Computed values

| Formula | Symmetry | Case | Functional | Remark | Result | lab value |
|---|---|---|---|---|---|---|
| NbTiO4 | I-4m2 | under biaxial strain of +2.4% in the (001) plane | vdW-DF | - | density of states within about 0.2 eV of the Fermi energy 0.713 states/eV per atom; elastic strain energy 15.68 meV/atom; average in-plane stress (σ_xx + σ_yy)/2 (tensile > 0) 6.004 GPa | - |
| niobium(IV) telluride | P6_3/mmc | - | PBE+D3(BJ) | - | density of states within about 0.2 eV of the Fermi energy 0.813 states/eV per atom | - |
| In5PAs4 | Cm | - | SevenNet-l3i5 (machine-learned potential) | - | formation energy per atom -0.24 eV atom⁻¹ | - |
| PdCo6 | P-3m1 | - | PET-OMat-S (machine-learned potential) | - | volume 11.6 Å³ per atom | - |
| ordered Cd0.5Zn0.5Te | R3m | under biaxial strain of +2% in the (0001) plane | LDA | - | hole effective mass m_h* harmonically averaged over directions 0.558 m_0; elastic strain energy 6.562 meV/atom; average in-plane stress (σ_xx + σ_yy)/2 (tensile > 0) 1.683 GPa | - |
| Ga2InP3 | P3m1 | - | PBEsol | - | Debye temperature from elastic constants 372.4 K | - |
| rutile hafnium dioxide | - | - | SevenNet-0+D3(BJ) (machine-learned potential) | - | volume 12.5 Å³ per atom | HfO2 (P21/c): volume 11.53 Å³/atom (diffraction) |
| TiSiC2 | P3m1 | - | SevenNet-0 (machine-learned potential) | - | K_0 202 GPa | - |
| HfSiSe4 | P-4m2 | - | SevenNet-0 (machine-learned potential) | - | formation energy per atom -0.54 eV atom⁻¹ | - |
| RhFe3 | Fm-3m | - | PBEsol | without LO-TO splitting | highest-frequency Γ mode without LO–TO splitting 248 cm⁻¹ | - |
| MgCd5S5Se | P31m | - | rSCAN | doubtful: it includes the strain energy of another functional's geometry | formation energy per atom -0.92 eV atom⁻¹ | - |
| ordered AlP0.5As0.25Sb0.25 | Cm | - | HSE06 | - | theoretical band gap E_g 1.36 eV | - |
| CdNb | Pmma | - | r²SCAN | - | density of states within about 0.2 eV of the Fermi energy 0.719 states/eV per atom; mean magnitude of the group velocity on the Fermi surface 4.104 10⁵ m/s | - |
| AlRuTi5C3 | R3m | uniaxial [0001] strain of +3%, laterally clamped | LDA | - | mean NN distance 2.226 angstrom; min. Al–1NN distance 2.921 angstrom; d_max from Al to its first coordination shell 2.995 angstrom | - |
| indium orthoniobate | Pban | - | SevenNet-l3i5 (machine-learned potential) | - | volume 12.1 Å³ per atom | InNbO4 (P2/c): volume 11.96 Å³/atom (diffraction) |
| ZnLu2S4 | Fd-3m | - | PBEsol+D3(BJ) | - | K_0 77 GPa | - |